Mg4TiSiO8 in F-43m by GGA-PBEsol (remark: without LO-TO splitting) → ω_max(Γ) 800 cm^-1
KScPBr in R3m by GGA-PBE → lowest zone-centre optic mode frequency (negative when imaginary) 69.55 cm^-1, mean electronic dielectric constant ε∞ 5.972, zero-frequency electronic refractive index (directional average) 2.444, birefringence (ne − no) -0.578
LiI in Fm-3m by r2SCAN+SOC → volume 27.3 Å³ per atom; vs expt.: volume 27.00 Å³/atom (diffraction)
W2MoN3 in R3, +0.8% (0001) biaxial strain by GGA-PBEsol → volume 11.7 Å³ per atom
HfZr3O8 in Cmmm, P = 2 GPa by GGA-PBEsol (remark: doubtful) → harmonic mean of the directional hole effective masses 0.699 mₑ
Ca2TiRuO6 in P4/mmm by GGA-PBE (remark: doubtful) → spin polarization ratio near the Fermi energy 24.68 %, largest single-site spin moment (m_max) 0.376 μ_B
Na3VP2 in Ibam by GGA-PBE → largest single-site spin moment (m_max) 0.180 μ_B
MgCdCo2O4 in Pm by GGA-PBE → largest single-site spin moment (m_max) 2.607 μ_B